HSE06@PBE run on HfSnO4 (No. 115) finished: theoretical min. direct gap = 3.402 eV
HSE06 run on ordered CdScAl0.5Ga0.5O4 (No. 6) finished: theoretical min. direct gap = 3.578 eV
HSE06 run on ordered Hg0.25Zn0.75S0.5Se0.5 (No. 156) finished: theoretical min. direct gap = 1.843 eV
HSE06@PBE run on PbSb2O6-type SrSb2O6 (P-31m), +3% biaxial strain in the (0001) plane finished: theoretical min. direct gap = 4.018 eV
LDA run on h-boron nitride (No. 194) finished: theoretical min. direct gap = 3.419 eV; vs observed: BN (hexagonal (h-BN), P63/mmc): smallest direct gap = 6.4 eV (film, 300 K, photocurrent spectroscopy)
HSE06@PBE run on ordered Ga0.5In1.5O3 (No. 146) finished: theoretical min. direct gap = 3.198 eV
B3LYP run on barium hafnium sulfide (No. 99) finished: theoretical min. direct gap = 2.408 eV
PBE run on NaI (Fm-3m) finished: theoretical min. direct gap = 3.523 eV; vs observed: band gap = 5.8 eV
GW (G0W0@PBE) run on wurtzite magnesium telluride, -0.75% (0001) biaxial strain finished: theoretical min. direct gap = 3.577 eV; vs observed: unstrained MgTe (β, wurtzite, P63mc): band gap = 3.49 eV (direct)
GW (G0W0@PBE) run on Ga3PSb2 (Imm2) finished: theoretical min. direct gap = 0.859 eV
PBE0@PBE run on rock-salt silver(I) chloride, ε_[001] = +3%, uniaxial finished: theoretical min. direct gap = 4.916 eV; vs observed: unstrained AgCl (Fm-3m): smallest direct gap = 5.15 eV (single crystal, direct transition at zone centre)
GW (G0W0@PBE) run on CSi2O6 (No. 5) finished: theoretical min. direct gap = 9.448 eV
PBE+D3 run on Ga6SeS5 (Cm), +3% biaxial strain in the (100) plane finished: theoretical min. direct gap = 1.143 eV
HSE06@PBE run on beta-silicon nitride, under 6 GPa pressure finished: theoretical min. direct gap = 6.121 eV; vs observed: Si3N4 (c (cubic), Fd-3m) at ambient pressure: band gap = 4.8 eV
HSE06@PBE run on spinel cadmium gallate, ε_[110] = +2%, uniaxial finished: theoretical min. direct gap = 2.974 eV; vs observed: unstrained CdGa2O4 (Fd-3m): band gap = 3.5 eV (powder, diffuse reflectance)
HSE06 run on 3C-gallium(III) phosphide finished: theoretical min. direct gap = 2.565 eV; vs observed: smallest direct gap = 2.9 eV (sphalerite)